First-principles data

HISS gives LuTe (P4/nmm) a density of states within about 0.2 eV of the Fermi energy of 0.439 states/eV per atom and a mean Fermi speed of 5.860 10⁵ m/s. AM05 gives AgPd2Ba2 (C2/m) a density of states within about 0.4 eV of the Fermi energy of 0.488 states/eV per atom. r2SCAN meta-GGA predicts that BiLaLi2SeS3 (Pm) has an atomic volume of 23 Å3/atom. GFN1-xTB (tight binding) predicts that Al6GaP4As3 (R3m) has an atomic volume of 22 Å3/atom. GGA-PBEsol predicts that CuZr2B2 (Cmmm) (at the lattice parameters of Ti2CuB2) has a density of states within about 0.2 eV of the Fermi energy of 0.450 states/eV per atom, a direction-averaged Drude plasma frequency of 4.790 eV and a product of resistivity and electron mean free path, averaged over directions of 10.89 10⁻¹⁶ Ω m². MS2 gives Zn3HgPb2O6 (P3m1) (remark: doubtful: it includes the strain energy of another functional's geometry) a formation energy per atom of -1.0 eV/atom. HSE06 hybrid DFT gives ZnCdSe2 (Pmc21) a calculated minimum vertical band gap of 1.883 eV. In experiments on ZnCdSe2 (alloy, F-43m), the band gap is 2.1 eV (experimental value quoted from Adachi's 2009 compilation). rVV10 gives InGeCrF6 (P3) (+1.5% [11-20] uniaxial strain) an atomic volume of 16 Å3/atom. GGA-PBEsol predicts that InAg2BSe4 (I-4) has an atomic volume of 23 Å3/atom. HSE06 hybrid DFT gives HfCdAg2S2Te2 (Fmm2) (remark: without LO-TO splitting) a maximum zone-center phonon frequency (no LO-TO splitting) of 343 1/cm. r2SCAN meta-GGA predicts that GeC (R-3m) (-0.5% biaxial strain parallel to (0001)) has an energy relative to the unstrained structure of 0.951 meV atom⁻¹ and a half-trace of the in-plane stress tensor (compression negative) of -2.350 GPa. PBEsol+D3(BJ) predicts that Ga2SiSe (I-42d) has a formation energy per atom of -0.2 eV/atom.